## LaYO3 (P-3m1), +1.2% biaxial strain in the (0001) plane
LDA results
cell volume per atom: 14.3 Å³/atom

## rock-salt titanium nitride, +0.8% uniaxial strain along [111]
MEAM (force field) results
cell volume per atom: 9.6 Å³/atom
experiment: unstrained TiN (Fm-3m): volume = 9.49 Å³/atom (diffraction)

## 10H-zinc sulfide, +1.5% biaxial strain in the (0001) plane
GGA-PBEsol results
theoretical direct band gap: 1.946 eV
experiment: unstrained ZnS (β, F-43m): band gap = 3.6 eV (0 K)

## monoclinic ordered Hf0.5Ti0.5N (C2/m, No. 12), C2/m order
GGA-PBEsol results
theoretical bandgap: 0.00 eV

## trigonal TiHf2S6 (P-3m1, No. 164)
GGA-PBE results
m_e*: 0.82 m0

## MoSSe (P-6m2)
optB88-vdW results
cell volume per atom: 19.7 Å³/atom

## tetragonal Hf2GeSiO8 (I-4, No. 82), +2% biaxial strain in the (100) plane
GGA-PBE results
remark: doubtful
strain-induced change in total energy: 8.756 meV atom⁻¹

## C15 PbAu2, +2.4% biaxial strain in the (110) plane
r²SCAN results
average of the two in-plane principal stresses (tension taken as positive): 2.250 GPa